DFT results

r2SCAN run on BiSeI(010) surface in Pnma, 4.2 Å thin film finished: electron affinity = 4.0 eV; vs experiment: BiSeI (Pnma): electron affinity = 4.1 eV (film, UPS ionisation energy minus the measured optical gap)
r2SCAN run on InGaTe2 in R-3m, (11-20) surface, 4.3 Å film finished: electron affinity = 4.7 eV
LDA+U run on TiGeO4(100) surface in Pmn2_1, 7.3 Å thin film finished: electron affinity = 4.3 eV
r²SCAN+D3(BJ) run on RbTlTe(010) surface in Pnma, 5.1 Å thin film finished: electron affinity = 1.1 eV
revTPSS run on In2GaPAs2(010) surface in Cm, 6.2 Å thin film finished: electron affinity = 4.6 eV
rev-vdW-DF2 run on SnBiSbTe4 in R3m, ultrathin sheet, 1L nanosheet finished: electron affinity = 4.5 eV
PBE0@PBE run on GeSiO4 in P21, (001) surface, 7.1 Å film finished: electron affinity = 4.5 eV
HSE06@PBE run on In4TeSeS2 in Pm, ultrathin sheet, 2 ML (remark: doubtful) finished: electron affinity = 4.1 eV
r2SCAN run on Hf2SSe2Te, ultrathin sheet finished: electron affinity = 4.8 eV
PW91 run on GeSSe, S(Se)^{0} in a sheet, 36-atom host supercell (remark: doubtful) finished: electron affinity = 6.0 eV
PBE+D3(BJ) run on HfTiS4 in C2/c, sheet, 1 layer finished: electron affinity = 5.5 eV
PBEsol+D3(BJ) run on γ-GaSe in R3m, ultrathin sheet, 3 ML (remark: doubtful) finished: electron affinity = 3.9 eV; vs experiment: GaSe (phase not stated): electron affinity = 3.35 eV
PBEsol run on Cd2SeTe(100) surface in Pmn2_1, 6.7 Å thin film finished: electron affinity = 3.9 eV
PBE run on Sn4S3O, sheet finished: electron affinity = 3.3 eV
optB88-vdW run on 3R-AgInO2(11-20) surface, 4.9 Å thin film finished: electron affinity = 4.6 eV
PBEsol run on AuAsTe2(11-20) surface in P3m1, 7.0 Å thin film finished: electron affinity = 4.5 eV
PBEsol run on CrNbO4 in I-4m2, (100) surface, 3.9 Å film finished: electron affinity = 4.6 eV
PBEsol run on chalcopyrite AgInSe2(110) surface, 4.3 Å thin film finished: electron affinity = 4.0 eV
PBE run on GaAlNAs(11-20) surface in P3m1, 3.6 Å thin film finished: electron affinity = 3.2 eV
PBE run on Mo3TeSe5, ultrathin sheet (remark: doubtful) finished: electron affinity = 4.0 eV
LDA run on In4AlP3Sb2(11-20) surface in R3m, 8.6 Å thin film finished: electron affinity = 4.1 eV
PBEsol run on Tl3AsSe2S(010) surface in Cm, 14.4 Å thin film finished: electron affinity = 3.8 eV
AM05 run on Al5P2As3(11-20) surface in R3m, 8.0 Å thin film finished: electron affinity = 4.1 eV
PBE+D3(BJ) run on HfTiN2Cl2 in P2_1/m, ultrathin sheet, 2 ML finished: electron affinity = 5.2 eV
r²SCAN0 run on ScAlO3(11-20) surface in R3c, 10.2 Å thin film finished: electron affinity = 1.7 eV
LDA run on altaite (PbTe), (001) facet, 19.3 Å thin film finished: electron affinity = 4.0 eV; vs experiment: PbTe (Fm-3m): electron affinity = 4.7 eV
PBE+D3(BJ) run on MoSTe in Cm, ultrathin sheet, 1L nanosheet finished: electron affinity = 3.9 eV
r2SCAN run on Sc2TiSiO7 in Cm, (010) surface, 13.0 Å film finished: electron affinity = 2.2 eV
HSEsol run on Al4PAs2Sb(11-20) surface in R3m, 10.2 Å thin film finished: electron affinity = 4.4 eV
PBE run on ZnSe(110) surface, 11.9 Å thin film finished: electron affinity = 3.8 eV; vs experiment: electron affinity = 4.12 eV ((110) face, photoemission ionisation energy minus band gap)
vdW-DF-cx run on HfSn2S5Se in Cm, ultrathin sheet, 2 ML (remark: doubtful) finished: electron affinity = 5.7 eV
PBEsol run on TiS3, V(S)^{0} (3-fold site) in a sheet, 32-atom host supercell (remark: doubtful) finished: electron affinity = 5.3 eV